Simulation summary

Q: What does AM05 give for rhombohedral SiGe (space group R3̄m)?
A: The volume is 21.5 Å³ per atom.

Q: What does rev-vdW-DF2 give for tetragonal NiCoBi₂O₆ (space group P4mm) (uniaxial strain ∥ [001]: -1%)?
A: The volume is 11.5 Å³ per atom.

Q: What does GGA-PBEsol give for orthorhombic LiNb (space group Pmma)?
A: The volume is 17.1 Å³ per atom.

Q: What does rigid-ion Morse (force field) give for rhombohedral AlScO₃ (space group R3c) (under an applied pressure of 2 GPa)?
A: The volume is 9.9 Å³ per atom.
Experiment gives AlScO3 (Pnma) at ambient pressure a volume of 9.30 Å³/atom (293 K, diffraction).

Q: What does SevenNet-0+D3(BJ) (machine-learned potential) give for wurtzite AlN?
A: The volume is 10.4 Å³ per atom.
In experiments on it, the volume is 10.43 Å³/atom (diffraction).

Q: What does PET-OMAD-S (machine-learned potential) give for TiVMoC2 (space group R3m)?
A: The volume is 10.9 Å³ per atom.

Task: estimate the PBE+U result for orthorhombic Cr₂VSrO₇ (space group Pmmn).
Answer: volume 14.4 Å³ per atom

Task: estimate the GGA-PBEsol result for tetragonal SnTiPb₂O₆ (space group P4mm).
Answer: volume 13.0 Å³ per atom

Task: estimate the DFT-LDA result for MgBi (space group P-6m2) (-2% biaxial strain in the (0001) plane).
Answer: volume 26.0 Å³ per atom

Q: What does PBE+D3(BJ) give for tetragonal Zn₅Se₄Te (space group I4̄m2) (-2% equibiaxial strain in (100))?
A: The volume is 23.4 Å³ per atom.

Q: What does PBE+D3(BJ) give for tetragonal NbH₅ (space group I4/m)?
A: The volume is 5.7 Å³ per atom.

Task: estimate the r2SCAN meta-GGA result for hexagonal ZnSe (space group P6₃/mmc).
Answer: volume 19.0 Å³ per atom
In experiments on ZnSe (F-43m), the volume is 22.76 Å³/atom (diffraction).